Q: What does r²SCAN give for Sc7BCl12 (R3) (no spin)?
A: The average volume per atom is 21.8 Å³ per atom.
As measured, Sc7BCl12 (R-3) has a volume of 21.75 Å³/atom (diffraction).

Q: What does Boltzmann equation in the hybrid HSE06 give for CsCuHfSe3 (Cmcm)?
A: The HSE06 coherence fraction κC/(κP + κC) at 300 K is 10.55 %, the lattice thermal conductivity anisotropy ratio κ_max/κ_min at 300 K (BTE, HSE06) is 4.66, the LTC in the most thermally resistive direction at 300 K from the phonon Boltzmann equation at the HSE06 level is 0.44 W/mK, the mean relative phonon linewidth at 300 K (HSE06) is 3.9 % and the mean phonon thermal conductivity at 300 K from Boltzmann transport with the HSE06 hybrid functional is 1.37 W/mK.